DFT results

At the vdW-DF-cx level, TiAl (titanium aluminide) (P4/nmm) (under uniaxial strain of -1% in the [100] direction) shows a volume per atom of 16 Å3/atom.
According to r²SCAN+rVV10, ZrSiTe (zirconium silicon telluride) (P4/nmm) ((100) in-plane biaxial strain of -0.5%) has a volume per atom of 22 Å3/atom. Experiment gives unstrained ZrSiTe (P4/nmm) a volume of 21.58 Å³/atom (diffraction).
At the CHGNet 0.3.0 (machine-learned potential) level, Si2TiZr (Pmc21) (under uniaxial strain of -1% in the [100] direction) shows a volume per atom of 17 Å3/atom.
According to SevenNet-0 (machine-learned potential), perovskite cesium cadmium fluoride has a volume per atom of 19 Å3/atom.
At the PBE level, B1 zirconium nitride shows a volume per atom of 12 Å3/atom. When it is measured, the volume is 11.99 Å³/atom (diffraction).
According to MACE-MPA-0 (machine-learned potential), S10Ta3V (Pmm2) (pressure: 2 GPa) has a volume per atom of 21 Å3/atom.
According to PBE, B20 MnSi (P213) (+3% uniaxial strain along [110]) has a volume per atom of 12 Å3/atom. In experiments on unstrained MnSi (P213), the volume is 11.84 Å³/atom (diffraction).
At the PET-MAD-S 1.6 (machine-learned potential) level, Mg2PCl (P-6m2) shows a volume per atom of 23 Å3/atom.
At the r2SCAN level, rocksalt barium selenide (pressure: 1.5 GPa) shows a volume per atom of 36 Å3/atom. As measured, BaSe (Fm-3m) at ambient pressure has a volume of 35.94 Å³/atom (diffraction).
At the Stillinger-Weber (force field) level, CdHgS4Zn2 (P3m1) (P3m1 site ordering, fraction of unlike pairs = 40%) shows a volume per atom of 22 Å3/atom.
According to PBE+U, Ba4CoO12Re2 (R-3m) has a volume per atom of 14 Å3/atom.
At the PBEsol level, AlGa3N4 (Cm) (under uniaxial strain of +1.2% in the [001] direction) shows a volume per atom of 11 Å3/atom.
At the PBE+D3(BJ) level, ZrTiO4 (zirconium titanate) (P-3m1) shows a volume per atom of 13 Å3/atom.
According to PBEsol, AcH2 (actinium dihydride) (Fm-3m) has a volume per atom of 17 Å3/atom.
At the PBE level, zinc-blende CdSe (F-43m) shows a volume per atom of 30 Å3/atom. In the lab, CdSe (P63mc) shows a volume of 28.05 Å³/atom (diffraction).
According to PBE, VNb2TaO8 (P2/m) has a volume per atom of 12 Å3/atom.
According to r2SCAN, AlAsGaSb (I212121) has a volume per atom of 26 Å3/atom.
According to PBEsol, CdMg2S4Zn (P3m1) has a volume per atom of 22 Å3/atom.
According to EAM (force field), Mo2Ni9Ti (R3m) (under uniaxial strain of -1% in the [0001] direction) has a volume per atom of 12 Å3/atom.
At the SevenNet-0 (machine-learned potential) level, GeO4Ti (Cmmm) shows a volume per atom of 10 Å3/atom.
At the r2SCAN level, Na2La2Zr3O10 (I4/mmm) shows a volume per atom of 15 Å3/atom.
At the PBEsol level, Al3Pd5 (Pbam) ((010) in-plane biaxial strain of +1.5%) shows a volume per atom of 14 Å3/atom.
According to PBEsol, CGe2Si3 (P3m1) ((0001) in-plane biaxial strain of +1.5%) has a volume per atom of 18 Å3/atom.
According to BLYP+D3, Mg2Zn2S3Se (P3m1) has a volume per atom of 22 Å3/atom.
At the PBEsol level, AgMn6N2Zn (P4/mmm) (under uniaxial strain of +0.8% in the [100] direction) shows a volume per atom of 11 Å3/atom.
At the PBEsol level, PbS4Sc2 (Pnma) ((001) in-plane biaxial strain of -1.2%) shows a volume per atom of 21 Å3/atom. In the lab, unstrained PbS4Sc2 (Pnma) shows a volume of 21.40 Å³/atom (diffraction).
At the PBEsol level, Be3MgO4 (Pm) shows a volume per atom of 8 Å3/atom.
According to PET-OMat-S (machine-learned potential), alpha-cristobalite germanium dioxide has a volume per atom of 16 Å3/atom. Experimentally, GeO2 (P42/mnm) has a volume of 9.22 Å³/atom (diffraction).
At the optB86b-vdW level, Ge2Sn (P-3m1) shows a volume per atom of 27 Å3/atom.
According to LDA, InSe2Tl (I4/mcm) ((001) in-plane biaxial strain of +1.5%) has a volume per atom of 25 Å3/atom. When unstrained InSe2Tl (I4/mcm) is measured, the volume is 27.90 Å³/atom (diffraction).
At the PET-OMat-S (machine-learned potential) level, Ge3C (P63mc) shows a volume per atom of 18 Å3/atom.
At the PBEsol level, C6Cu (P6/mmm) shows a volume per atom of 9 Å3/atom.